| Formula | Symmetry | Method | Result | experimental value |
|---|---|---|---|---|
| LiRhGe4 | I4/mcm, #140 | r2SCAN+rVV10 | energy above competing phases 42 meV/atom; states at Fermi level 0.19 per eV per atom | - |
| La4Pt3Ga | Pmm2, #25 | r2SCAN | volume 26.0 Å³/atom | - |
| CaPd2In(10-16) | P63/mmc, #194 | r2SCAN | surface energy 0.96 J/m2 | - |
| Co3OsO8 | Immm | r2SCAN | density 7.54 g/cm³; energy above competing phases 15 meV/atom; cohesive energy 4.96 eV/atom; states at Fermi level 0.23 per eV per atom | - |
| Cu3Nb2O8 | P-1, #2 | HSE06 | calculated band gap 3.31 eV | Cu3Nb2O8 (P-1): band gap = 2.5 eV (film, 145 nm, 295 K, UV-vis absorption edge) |
| Ba2CaBi2 | Cmc21, #36 | r2SCAN+rVV10 | net moment 0.00 μB/atom | - |
| Pt15ZnSi8 | I-4m2 | r2SCAN | net moment 0.00 μB/atom | - |
| chalcopyrite copper indium diselenide | - | r2SCAN+rVV10 | energy of formation -0.54 eV/atom | formation enthalpy = -200 kJ/mol |